Simulation summary

We ran DFT-PBEsol on orthorhombic tridymite (SiO2) in C2221 (+4.5% uniaxial strain along [010]) and found that its V/N is 15.8 A^3/atom. Measurements on unstrained SiO2 (C2221) find a volume of 15.08 Å³/atom (diffraction).
We ran DFT-PBE on HfMoN2 in P-3m1 (-1% biaxial strain in the (11-20) plane) and found that its V/N is 10.9 A^3/atom.
We ran SevenNet-0 (machine-learned potential) on AuAg9In2 in Cmmm (at 6 GPa) and found that its V/N is 17.6 A^3/atom.
When Sn2SeH2 in C2/m is calculated with rev-vdW-DF2, the V/N is 20.7 A^3/atom.
When Cs2TiCl6 in Fm-3m is calculated with PET-MAD-S 1.6 (machine-learned potential), the V/N is 30.4 A^3/atom. As measured, it has a volume of 29.64 Å³/atom (diffraction).
When In in Cmce is calculated with DFT-PBEsol, the V/N is 28.3 A^3/atom. Measurements on In (I4/mmm) find a volume of 26.02 Å³/atom (diffraction).
We ran DFT-PBE on ordered AlTa0.5Nb0.5N2O in P1 and found that its V/N is 16.6 A^3/atom.
We ran PET-OMAD-S+D3(BJ) (machine-learned potential) on Li5F3Cl2 in R-3m (at 3 GPa) and found that its V/N is 10.3 A^3/atom.
When B4N3P in Cm (-1.5% biaxial strain in the (001) plane) is calculated with GFN1-xTB (tight binding), the V/N is 7.3 A^3/atom.
We ran DFT-PBEsol on SiGe5P8 in Pm (at 3 GPa) and found that its V/N is 20.9 A^3/atom.
When ZnSnSeTe in R3m is calculated with DFT-PBEsol, the V/N is 24.3 A^3/atom.
We ran DFT-PBE on ordered In0.8Al0.2As in I-4 and found that its V/N is 28.3 A^3/atom.
We ran DFT-r2SCAN on Cd5PbTe6 in C2/m and found that its V/N is 29.1 A^3/atom.
We ran PET-OMat-S (machine-learned potential) on ordered Mg0.25Cd0.5Zn0.25S in Pmmm (at 3 GPa) and found that its V/N is 18.5 A^3/atom.
We ran r2SCAN+D3(BJ) on ordered Sn0.5Ge0.5SSe in Pm (+2.4% uniaxial strain along [001]) and found that its V/N is 23.2 A^3/atom.
When CuInMn2O6 in C2/c is calculated with PBE+U, the V/N is 12.2 A^3/atom.